Simulation summary

Au2Mo3V in No. 1; PET-MAD-S 1.6 (machine-learned potential); bulk modulus: 185 GPa
K2LiAg3V2O8 in P-4, -1% biaxial strain in the (001) plane; GW (G₀W₀@r2SCAN); theoretical band gap: 3.43 eV
AgH4WNSe4 in No. 82, on the lattice of AgH4WNS4; DD-RSH-CAM; onset of strong absorption (10 per μm): 2.325 eV; reflectance at 589 nm: 30.66 %; refractive index at 589 nm: 3.482; extinction coefficient at 589 nm: 0.007; refractive index at 193 nm: 1.825; extinction coefficient at 193 nm: 1.401
Al5AgCu4 in No. 123, +2.4% uniaxial strain along [110], other dimensions held; HSEsol; density of states within about 0.2 eV of the Fermi level: 0.253 states/eV per atom; energy relative to the unstrained cell: 5.179 meV/atom; uniaxial stress, positive in tension: 4.885 GPa
CdSiSbAs in No. 24; GGA-PBEsol; energy of formation: 0.02 eV per atom
NiPt2Ti3Si3 in No. 156; GGA-PBEsol; mean electron mass: 1.84 electron masses
RhRb2CsO4 in No. 119; mBEEF; theoretical band gap: 0.26 eV
Mg3Cd2S3Se2 in No. 44; GGA-PBEsol; mean electron mass: 0.18 electron masses
Ga4B3As7 in R3m; GGA-PBEsol; energy of formation: 0.02 eV per atom
C10H14O4Pt in P-1, -2.4% biaxial strain in the (001) plane; HSE06+D3; lattice constant a: 5.650 Å; lattice constant b: 6.722 Å; lattice constant c: 7.939 Å; density: 2.495 g/cm³; mean distance to the nearest neighbour: 1.170 Å; shortest distance from Pt to its first shell of neighbours: 1.975 Å [expt.: C10H14O4Pt (P-1): a = 5.724, b = 7.075, c = 7.942 Å (single crystal, 200 K, single-crystal X-ray diffraction, on the paper's own axes)]
CoRu2Nb in No. 25; r2SCAN+rVV10; energy of formation: -0.09 eV per atom
LaRuZn4 in F-43m; rev-vdW-DF2; density of states within about 0.2 eV of the Fermi level: 0.612 states/eV per atom
PtCo2PdNi4 in Pmmm; r²SCAN; net moment: 0.97 μB per atom
SnCd2Pb2S5 in No. 107; PET-OMAD-S (machine-learned potential); lowest optical phonon at the zone centre (negative if imaginary): -28.65 cm⁻¹
C5FeO5 in No. 15, at 2 GPa; r2SCAN+rVV10; volume: 13.2 Å³ per atom [expt.: C5FeO5 (C2/c) at ambient pressure: volume 16.01 Å³/atom (diffraction)]
CuCo2Ta3 in No. 123; HSE; theoretical band gap: 0.00 eV
In4SiC4 in No. 186; SevenNet-l3i5 (machine-learned potential); volume: 15.6 Å³ per atom
Zn2KBO3F2 in No. 155; SevenNet-l3i5 (machine-learned potential); lowest optical phonon at the zone centre (negative if imaginary): -27.42 cm⁻¹
NaHSe in Ama2; r2SCAN+D3(BJ) (remark: doubtful: it relaxed to a cell whose proportions differ from the given one's by over 8%); volume: 21.0 Å³ per atom
Sn2AuNi9 in No. 123; DFT-LDA; theoretical band gap: 0.00 eV
SnCu2Te3 in No. 9, P1 order; GGA-PBEsol; volume: 28.0 Å³ per atom
MnCaBaO4 in No. 107, +1.5% uniaxial strain along [001]; r²SCAN; largest spin moment on one atom: 2.561 μB
HfGa2MgO6 in No. 146; r²SCAN; mean electron mass: 0.38 electron masses
C20H16Cl4Cu4P4 in No. 2; r2SCAN+D3(BJ); energy of formation: -0.09 eV per atom